According to WC, Sc4N [Cmce, No. 64] has a calculated electronic band gap of 0.00 eV.
According to r2SCAN+D3(BJ)-ATM, C10H2CuF12O4 [P-1, No. 2] (P = 4 GPa) has a calculated electronic band gap of 1.79 eV.
At the PBEsol0 level, beta-iron disilicide (+3% isotropic strain within the (100) plane) shows a calculated electronic band gap of 2.28 eV. In experiments on unstrained FeSi2 (β, Cmce), the band gap is 0.85 eV (direct).
At the HSE06+D3 level, gallium(II) sulfide [R-3m, No. 166] (P = 4 GPa) shows a calculated electronic band gap of 2.01 eV. Experimentally, GaS (3-layer polytype, R-3m) has a band gap of 2.55 eV (film, room-temperature photoluminescence).
At the BEEF-vdW level, LiSmPd2P2 [P-3m1, No. 164] (constrained to the LiSmCu2P2 lattice) shows a calculated electronic band gap of 0.00 eV.
At the SCAN+rVV10 level, gallium vanadate [P2/c, No. 13] (constrained to the GaTaO4 lattice) shows a calculated electronic band gap of 1.72 eV.
At the OFR2 level, CoNi2InSb [P-6m2, No. 187] (uniaxial [1-100] strain of -0.75%) shows a calculated electronic band gap of 0.00 eV.
At the DFT-r2SCAN level, Zr2Ti3Ge4 [P21/c, No. 14] (+1.6% isotropic strain within the (001) plane) shows a calculated electronic band gap of 0.00 eV.
According to DFT-HSE06, CsRbLi2Br4 [Imm2, No. 44] (strained +1.2% in shear between [100] and [010]) has a calculated electronic band gap of 5.31 eV.
According to BEEF-vdW, Mg2Ga2S5 [P-3m1] (+1% biaxial strain in the (0001) plane) has a calculated electronic band gap of 1.17 eV.
According to PBEsol+DMFT, Pt2MoS4Se2 [P-6m2, No. 187] has a calculated electronic band gap of 0.00 eV.
According to vdW-DF-cx, Mg2HgZnS4 [I-42m, No. 121] (strained +2.25% in shear between [100] and [001]) has a calculated electronic band gap of 1.84 eV.
At the DFT-PBEsol level, Sr2Cu2CdO2Se2 [I4/mmm, No. 139] shows a calculated electronic band gap of 0.00 eV.
According to optB88-vdW, Ta3ReS6Se2 [Imm2] has a calculated electronic band gap of 0.00 eV.
According to revTPSS, CoNiCu [I4mm, No. 107] has a calculated electronic band gap of 0.00 eV.
At the DFT (LDA) level, Cd4GeSiO8 [P2/m, No. 10] shows a calculated electronic band gap of 0.83 eV.
At the DFT-HSE06 level, AgF2H [R-3m, No. 166] shows a calculated electronic band gap of 3.50 eV.
According to rev-vdW-DF2, LiCdI3 [C2/m, No. 12] (uniaxial [100] strain of +1.6%) has a calculated electronic band gap of 2.32 eV.
According to DFT-HSE06, Hg2Cd3S4Se [I-4m2, No. 119] has a calculated electronic band gap of 1.25 eV.
At the rev-vdW-DF2 level, In5Ga3Se7S [P3m1, No. 156] shows a calculated electronic band gap of 0.31 eV.
According to mBEEF, HfTiAu8Zn6 [Cmmm, No. 65] has a calculated electronic band gap of 0.00 eV.
According to DFT-PBEsol, Pd2AuSn [Pmmm, No. 47] has a calculated electronic band gap of 0.00 eV.
At the LDA (VWN) level, Hf3ZrC2Te2 [P3m1] shows a calculated electronic band gap of 0.00 eV.
According to DFT-r2SCAN, Ru2Ge [P-62m, No. 189] has a calculated electronic band gap of 0.00 eV.
At the DFT-HSE06 level, Sr2ZnO3 [P-3m1, No. 164] (constrained to the Ca2ZnO3 lattice) shows a calculated electronic band gap of 4.86 eV.
According to MN12-SX, bismuth oxytelluride [I4/mmm, No. 139] (uniaxial [110] strain of -0.5%) has a calculated electronic band gap of 0.56 eV.
According to MS0, SrPtGa2Ge [I4mm, No. 107] (P = 10 GPa) has a calculated electronic band gap of 0.00 eV.
At the DFT-HSE06 level, LiScTaCoCu2Al3 [Pm] (-0.8% biaxial strain in the (001) plane) shows a calculated electronic band gap of 0.00 eV.
At the MS0 level, Ru3Pt2Ag [Cm, No. 8] (+1% isotropic strain within the (001) plane) shows a calculated electronic band gap of 0.00 eV.
At the OFR2 level, Ni3ZnO7 [R-3, No. 148] (-1% isotropic strain within the (0001) plane) shows a calculated electronic band gap of 0.99 eV.
At the DFT-r2SCAN level, BaCuSn3 [I4mm, No. 107] shows a calculated electronic band gap of 0.00 eV.
At the EV93 level, SnMg5Se4Te2 [P3m1, No. 156] shows a calculated electronic band gap of 1.38 eV.